Computed values

MS-PBEl run on CrB (Cmcm) finished: atomic volume = 8 Å³/atom; vs measured: volume 8.50 Å³/atom (diffraction)
HSE06 run on K4Li2AlGaP4 (I222), -0.75% biaxial strain in the (001) plane finished: atomic volume = 23 Å³/atom
PET-OMat-S+D3(BJ) (machine-learned potential) run on tetragonal RuBi4Br2 (ruthenium bismuth bromide) (No. 87), (110) biaxial strain, ε = +1% (remark: doubtful: the cells may differ in a second way, such as a distortion that only some of them made, so their differences needn't come from the stated change) finished: atomic volume = 30 Å³/atom
r2SCAN run on tetragonal Ca2Ir3As4 (calcium iridium arsenide) (No. 99), +0.75% uniaxial deformation along [001] finished: atomic volume = 19 Å³/atom
HSE06 run on monoclinic Ga4SbAs3 (No. 8) finished: atomic volume = 24 Å³/atom
PBEsol run on orthorhombic Rh-Sn compound RhSn2 (No. 64), (010) biaxial strain, ε = -1% finished: atomic volume = 20 Å³/atom; vs measured: unstrained RhSn2 (I4/mcm): volume 19.25 Å³/atom (diffraction)
r2SCAN run on tetragonal Hf-Ru-Pd compound Hf8Ru3Pd (No. 123) finished: atomic volume = 19 Å³/atom
r2SCAN run on tetragonal Zn-In compound Zn8In (No. 139) finished: atomic volume = 16 Å³/atom
PBEsol+D3 run on monoclinic BeSe2 (beryllium selenide) (No. 12), under an applied pressure of 2 GPa finished: atomic volume = 18 Å³/atom
MACE-MPA-0 (machine-learned potential) run on MgFe2Pd9 (I4/mmm), I4/mmm order with 67% unlike pairs finished: atomic volume = 15 Å³/atom
PET-OMAD-S (machine-learned potential) run on tetragonal ZrNbMo2Cr4C4 (No. 107), under an applied pressure of 7.5 GPa finished: atomic volume = 11 Å³/atom
SevenNet-0 (machine-learned potential) run on HfZrNb2O8 (Cm) finished: atomic volume = 14 Å³/atom